Q: What does GGA-PBE give for VCoSi (space group F-43m)?
A: The directionally averaged hole effective mass (harmonic mean) is 0.699 m_e, the G<sub>Hill</sub> is 105.6 GPa, the E<sub>VRH</sub> is 267.9 GPa, the C<sub>11</sub> is 320.9 GPa and the C<sub>12</sub> is 128.5 GPa.

Q: What does PBEsol+D3(BJ)-ATM+SOC give for 3R-WS<sub>2</sub> (space group R3m)?
A: The directionally averaged hole effective mass (harmonic mean) is 0.552 m_e.
Measurements on WS2 (single-layer 2H, P63/mmc) find a hole mass of 0.45 m_e (monolayer, doped, 85 K, ARPES).

Q: What does r²SCAN give for LaScAlGaO<sub>6</sub> (space group R3) (remark: doubtful)?
A: The directionally averaged hole effective mass (harmonic mean) is 1.968 m_e.

Q: What does PBE+D3(BJ) give for a two-dimensional (2D) nanosheet of In<sub>3</sub>Ga<sub>3</sub>Se<sub>5</sub>Te (space group Cm) (1L) (remark: doubtful)?
A: The directionally averaged hole effective mass (harmonic mean) is 3.643 m_e.

Q: What does r2SCAN+rVV10 give for a two-dimensional (2D) nanosheet of ordered W<sub>0.5</sub>Mo<sub>0.5</sub>Se<sub>2</sub> (space group C2/m) (1L)?
A: The directionally averaged hole effective mass (harmonic mean) is 0.507 m_e.

Q: What does PBE+D3(BJ) give for chalcopyrite CdSnP<sub>2</sub> (space group I-42d) (remark: doubtful: the gap is so narrow that the bands may be inverted)?
A: The directionally averaged hole effective mass (harmonic mean) is 0.070 m_e.

Q: What does PBE+D3(BJ) give for ordered Cd<sub>0.75</sub>Zn<sub>0.25</sub>Cl<sub>2</sub> (space group C2/m) (remark: doubtful)?
A: The directionally averaged hole effective mass (harmonic mean) is 1.641 m_e.

Task: estimate the revPBE result for Ta<sub>2</sub>NbVO<sub>10</sub> (space group Pm).
Answer: directionally averaged hole effective mass (harmonic mean) 1.888 m_e

Task: estimate the GGA-PBE result for Bi<sub>4</sub>PO<sub>4</sub>Cl (space group C2/m).
Answer: directionally averaged hole effective mass (harmonic mean) 0.563 m_e

Q: What does rSCAN give for Li<sub>4</sub>GeS<sub>3</sub>O (space group Cmc2<sub>1</sub>)?
A: The directionally averaged hole effective mass (harmonic mean) is 0.865 m_e.

Task: estimate the GGA-PBE result for ordered VCoSn<sub>0.25</sub>Si<sub>0.75</sub> (space group P-43m).
Answer: directionally averaged hole effective mass (harmonic mean) 1.728 m_e, G<sub>Hill</sub> 90.79 GPa, E<sub>VRH</sub> 233.0 GPa, highest phonon frequency at q = 0 for the cell used in the calculation 370.0 cm^-1, energy relative to the composition-weighted average of VCoSi and VCoSn in their F-43m forms 38.40 meV per atom and Poisson's ratio (Hill) 0.283

Task: estimate the GGA-PBE result for Mg4CdS5 (space group R3m).
Answer: directionally averaged hole effective mass (harmonic mean) 0.639 m_e, G<sub>Hill</sub> 19.27 GPa, E<sub>VRH</sub> 51.79 GPa, C<sub>11</sub> 87.46 GPa and C<sub>12</sub> 42.22 GPa

Q: What does DFT-LDA give for a two-dimensional (2D) nanosheet of MgSn<sub>5</sub>O<sub>6</sub> (space group Pm) (2 ML)?
A: The directionally averaged hole effective mass (harmonic mean) is 1.690 m_e.

Task: estimate the r2SCAN+D3(BJ) result for ordered Mg<sub>0.2</sub>Cd<sub>0.4</sub>Zn<sub>0.4</sub>Te (space group R3m).
Answer: directionally averaged hole effective mass (harmonic mean) 0.306 m_e

Q: What does GGA-PBEsol give for ordered Ba<sub>0.5</sub>Sr<sub>0.5</sub>Cd<sub>2</sub>P<sub>2</sub> (space group C2/m)?
A: The directionally averaged hole effective mass (harmonic mean) is 0.162 m_e, the G<sub>Hill</sub> is 35.59 GPa, the E<sub>VRH</sub> is 88.96 GPa, the highest phonon frequency at q = 0 for the cell used in the calculation is 282.7 cm^-1, the energy relative to the composition-weighted average of BaCd<sub>2</sub>P<sub>2</sub> and SrCd<sub>2</sub>P<sub>2</sub> in their P-3m1 forms is 4.668 meV per atom and the Poisson's ratio (Hill) is 0.250.

Task: estimate the rev-vdW-DF2 result for a two-dimensional (2D) nanosheet of HfSSe (space group C2/m) (3 ML).
Answer: directionally averaged hole effective mass (harmonic mean) 0.190 m_e